Computed values

* Sc8CN3S3 (space group R-3m): HSE electronic DOS in a window of about ±0.4 eV centered on the Fermi energy 0.291 states/eV per atom
* Ta2TiPt2Se10 (space group P1), neutral vacant Se site (site 3 of 10), 30-site supercell: HSEsol electronic DOS in a window of about ±0.4 eV centered on the Fermi energy 0.249 states/eV per atom
* In4GeS3 (space group Pmmn): vdW-DF-cx electronic DOS in a window of about ±0.4 eV centered on the Fermi energy 0.233 states/eV per atom
* MgIrCuAl (space group F-43m), substitutional Ru impurity at the Ir site, on 1 of 8 sublattice sites: HSE (remark: doubtful) electronic DOS in a window of about ±0.4 eV centered on the Fermi energy 0.284 states/eV per atom
* Mg3Ag2Al7 (space group R-3m), Ge substituting for Al (7-fold site), 1 in 28: HSEsol (remark: doubtful) electronic DOS in a window of about ±0.4 eV centered on the Fermi energy 0.274 states/eV per atom
* Ti2Ni3CuAl2 (space group P3m1), substitutional Ag impurity at the Ni site (next to 3 Al, 1 Cu, 3 Ni and 4 Ti), on 1 of 12 sublattice sites: DFT-LDA electronic DOS in a window of about ±0.4 eV centered on the Fermi energy 0.613 states/eV per atom
* Ba2In5Al2Ga (space group P-4m2): DFT-LDA electronic DOS in a window of about ±0.4 eV centered on the Fermi energy 0.319 states/eV per atom
* Mn3Ge (space group Fm-3m): r²SCAN (remark: doubtful: the cells may be in different spin or electronic states, so their differences needn't come from the stated change) electronic DOS in a window of about ±0.4 eV centered on the Fermi energy 0.582 states/eV per atom, DOS spin polarization near E_F 33.44 %, maximum local spin moment 3.316 Bohr magnetons [measured: Mn3Ge (P63/mmc): ordered moment = 2.2 μB (for Mn, give or take 0.1, at 10 K, by polarised neutron diffraction, on a single crystal)]
* SrMg6Al2 (space group P4/mmm), neutral N interstitial, 72-atom cell: r2SCAN+rVV10 electronic DOS in a window of about ±0.4 eV centered on the Fermi energy 0.416 states/eV per atom
* CaRhAl11 (space group P-1), neutral Al vacancy (next to 8 Al and 2 Rh), 26-atom cell: r2SCAN+SOC electronic DOS in a window of about ±0.4 eV centered on the Fermi energy 0.348 states/eV per atom
* Nb8AsP7 (space group Amm2): MS1 electronic DOS in a window of about ±0.4 eV centered on the Fermi energy 0.240 states/eV per atom
* BaRuRhP2 (space group I-4m2), neutral vacant Ru site, 25-site supercell: r2SCAN+SOC electronic DOS in a window of about ±0.4 eV centered on the Fermi energy 0.398 states/eV per atom
* Sc2SbS (space group Pnma): WC electronic DOS in a window of about ±0.4 eV centered on the Fermi energy 0.460 states/eV per atom
* Ni3Zn2B (space group C2/m), substitutional P impurity at the B site, on 1 of 6 sublattice sites: HSE electronic DOS in a window of about ±0.4 eV centered on the Fermi energy 0.297 states/eV per atom
* L10 NiPt (space group P4/mmm), substitutional Ti impurity at the Ni site, on 1 of 16 sublattice sites: r²SCAN electronic DOS in a window of about ±0.4 eV centered on the Fermi energy 1.000 states/eV per atom, DOS spin polarization near E_F -58.53 %, net spin magnetisation per cell 18.3 Bohr magnetons, maximum local spin moment 0.973 Bohr magnetons
* MgSn2 (space group R32), substitutional Mn impurity at the Mg site, on 1 of 8 sublattice sites: DFT-LDA (remark: doubtful) electronic DOS in a window of about ±0.4 eV centered on the Fermi energy 0.451 states/eV per atom
* Ca2RhPt3Sn4 (space group P-4m2), neutral Sn vacancy (site 1 of 3), 30-atom cell: r2SCAN+SOC electronic DOS in a window of about ±0.4 eV centered on the Fermi energy 0.499 states/eV per atom
* La2Ni3AuAs4 (space group P-4m2): GGA-PBEsol electronic DOS in a window of about ±0.4 eV centered on the Fermi energy 0.441 states/eV per atom
* GaSn2Bi (space group I-42d): r²SCAN electronic DOS in a window of about ±0.4 eV centered on the Fermi energy 0.124 states/eV per atom, Voigt–Reuss–Hill shear modulus 21.36 GPa, Hill-averaged Young's modulus 54.77 GPa, C11 61.71 GPa, C12 32.13 GPa, C13 31.42 GPa
* ordered Hf0.6Ti0.4C (space group C2/m), substitutional Ta impurity at the Ti site, on 1 of 6 sublattice sites: optB88-vdW electronic DOS in a window of about ±0.4 eV centered on the Fermi energy 0.162 states/eV per atom
* Sr4Au4BiSb (space group P4/m): GGA-PBEsol electronic DOS in a window of about ±0.4 eV centered on the Fermi energy 0.503 states/eV per atom, Voigt–Reuss–Hill shear modulus 17.97 GPa, Hill-averaged Young's modulus 48.19 GPa, maximum zone-centre phonon frequency ω_max of the modelled cell 145.8 cm-1, formation energy referenced to the P4/mbm phases of Sr2Au2Bi and Sr2Au2Sb 3.194 meV atom⁻¹, Hill-averaged Poisson ratio 0.341
* Y4Ga3Au (space group Cm): GGA-PBEsol electronic DOS in a window of about ±0.4 eV centered on the Fermi energy 0.923 states/eV per atom
* Ti3Sn (space group Pm-3m), substitutional Lu impurity at the Ti site, on 1 of 24 sublattice sites: r²SCAN electronic DOS in a window of about ±0.4 eV centered on the Fermi energy 1.319 states/eV per atom
* Pd3Bi (space group Pmma), neutral vacant Pd site (site 2 of 4), 32-site supercell: GGA-PBEsol electronic DOS in a window of about ±0.4 eV centered on the Fermi energy 0.519 states/eV per atom